Computed values

Au$_2$CdSiS$_3$Te (Cm) | TPSSh | calculated direct band gap 1.392 eV
wurtzite GaAs (P63mc), +3% biaxial strain in the (11-20) plane, other dimensions held | HSE06 | calculated direct band gap 0.691 eV | directionally averaged hole effective mass (harmonic mean) 0.109 m₀ | strain energy 21.04 meV per atom | average in-plane normal stress (+ tensile, − compressive) 4.722 GPa; vs expt.: unstrained GaAs (F-43m): band gap = 1.43 eV (bulk), hole mass = 0.48 m_e
Ba$_2$ZnS$_3$ (Pnma) | PBEsol | calculated direct band gap 1.834 eV; vs expt.: band gap = 3.18 eV (powder, optical absorption spectrum)
RuO$_4$ (ruthenium(VIII) oxide) (C2/c), +1.5% uniaxial strain along [100], other dimensions held | GLLB-SC | calculated direct band gap 3.914 eV
LiC$_2$N$_3$ (Cmcm) | HSE06+D3(BJ) | calculated direct band gap 5.474 eV
C$_7$H$_3$F$_2$N (P2$_1$/m) | r2SCAN+D3(BJ)-ATM | calculated direct band gap 3.689 eV
Hg3Zn3SSe5 (P3m1), +2.4% biaxial strain in the (0001) plane | HSE06 | calculated direct band gap 0.628 eV
AuNbN$_2$ (R$\bar{3}$m) | PBEsol0 (remark: doubtful: differences from other cells or methods may come from unequal k-meshes, smearings or other settings) | calculated direct band gap 1.105 eV
CaCuAs (P4/nmm) | HSE06 | calculated direct band gap 0.433 eV
SrCaSCl$_2$ (P2/m) | SOGGA11-X | calculated direct band gap 6.662 eV
C$_3$H$_6$O (P2$_1$/c) | PBE0-1/3 | calculated direct band gap 7.003 eV
InF3 (R-3c) | r2SCAN | calculated direct band gap 5.108 eV; vs expt.: band gap = 8.2 eV
PbAg2SnS4 (I222), on the lattice of CaAg2SnS4 | LAK | calculated direct band gap 1.579 eV
Ge$_2$SiN$_4$ (I$\bar{4}$2d), -1% uniaxial strain along [001] | GW (G₀W₀@r2SCAN) | calculated direct band gap 4.678 eV | median photon energy of the optical transitions 11.02 eV
ordered ZnS$_{0.625}$Se$_{0.25}$Te$_{0.125}$ (P3m1) | HSE06 | calculated direct band gap 1.115 eV
AgNCO (Cmcm), at 8 GPa | N12-SX | calculated direct band gap 2.600 eV